cubic MgAgIn in F-43m by DFT (r2SCAN) => compression modulus 59 GPa
Li2CaSiSe4 in I-4 by DFT (r2SCAN) => frequency of the lowest Γ-point optical mode (negative values denote imaginary frequencies) 57.27 1/cm
ScZrRuPt in F-43m, +2% biaxial strain in the (001) plane by DFT (r2SCAN) => frequency of the lowest Γ-point optical mode (negative values denote imaginary frequencies) 108.3 1/cm
trigonal InGa4BSb6 in P3m1 by PET-MAD-S 1.6+D3(BJ) (machine-learned potential) => G_Hill 30.37 GPa, E_VRH 76.71 GPa, elastic stiffness coefficient c11 95.86 GPa, elastic stiffness coefficient c12 31.54 GPa, elastic stiffness coefficient c13 28.80 GPa, elastic stiffness coefficient c33 117.1 GPa
cubic ZrIrAuIn in F-43m by hybrid DFT (HSE06) => compression modulus 170 GPa
rhombohedral LuCuO2 in R-3m, (10-10) plane strained biaxially by +2%, remaining dimensions unchanged by hybrid DFT (HSE06) => calculated direct band gap 4.150 eV, energy relative to the unstrained structure 12.14 meV atom⁻¹, mean in-plane normal stress in the tension-positive convention 6.329 GPa
tetragonal Ca4ZnAg in I422 by r2SCAN+rVV10 => DOS near E_F (about ±0.4 eV) 0.757 states/eV per atom
triclinic Zn2SnSiSb2P2 in P1 by r2SCAN+rVV10 (remark: doubtful: it includes the strain energy of another functional's geometry) => E_f -0.14 eV/atom
tetragonal ZnO in P42/mmc by CHGNet 0.3.0 (machine-learned potential) => mean atomic volume 12.3 Å^3/atom [experimental value: ZnO (P63mc): volume 11.90 Å³/atom (298 K, diffraction)]
CsCl-type InLa by DFT (PBEsol) => DOS near E_F (about ±0.2 eV) 0.585 states/eV per atom, ⟨v_F⟩ 3.321 10⁵ m/s, G_Hill 22.08 GPa, E_VRH 58.36 GPa, elastic stiffness coefficient c11 65.75 GPa, elastic stiffness coefficient c12 48.80 GPa
LiBa2TiO6 in Fm-3m by DFT (r2SCAN) => E_f -2.40 eV/atom
monoclinic Cd3Al3SbAs2Se3 in Cm by AM05 => electron band mass 0.09 mₑ
SrPb2S3 in P-3m1 by PET-MAD-S 1.6 (machine-learned potential) => G_Hill 30.37 GPa, E_VRH 76.76 GPa, elastic stiffness coefficient c11 92.58 GPa, elastic stiffness coefficient c12 30.20 GPa, elastic stiffness coefficient c13 40.65 GPa, elastic stiffness coefficient c33 79.32 GPa
hexagonal NaBaP in P-62m by DFT (PBEsol) => lattice parameter a 7.853 Å, length of lattice vector c 4.632 Å, crystal density 3.852 g/cm3, mean NN distance 3.088 Å [experimental value: a = 7.94, c = 4.676 Å (diffraction)]
TiMo3Se2Te6 in P3m1 by r2SCAN+rVV10 => mean atomic volume 24.8 Å^3/atom
trigonal KAgTiF6 in P312 by BLYP => mean atomic volume 18.5 Å^3/atom
CaMgSe2 in R3m by DFT (PBEsol) => static relative permittivity 14.2
tetragonal CaIrN in P42/mmc by hybrid DFT (HSE06) (remark: doubtful: it relaxed to a cell whose proportions differ from the given one's by over 8%) => compression modulus 127 GPa
MgSc2ZrN4 in I-42m by PBE0 => frequency of the lowest Γ-point optical mode (negative values denote imaginary frequencies) 229.9 1/cm
GeSi11C2 in R3m, -2.4% uniaxial strain along [0001] by SevenNet-0 (machine-learned potential) => mean atomic volume 17.1 Å^3/atom
orthorhombic Ga2AlSb3 in Cmc21 by PBEsol+D3 => calculated direct band gap 0.485 eV
tetragonal TaRu2Cu in I-4m2 by DFT (r2SCAN) => DOS near E_F (about ±0.2 eV) 1.161 states/eV per atom, ⟨v_F⟩ 2.337 10⁵ m/s, ħω_p (directional average) 4.030 eV, ω_p (basal plane) 4.212 eV, free-carrier plasma energy in the c direction 3.638 eV, ⟨ρλ⟩ (orientational average) 9.652 10⁻¹⁶ Ω m²
YIn2Sc3O6 in C2/m by DFT (PBEsol) => mean atomic volume 15.6 Å^3/atom
tetragonal GaBP2 in P-4m2, (110) in-plane biaxial strain of +1.2% by PBE0 => calculated direct band gap 2.112 eV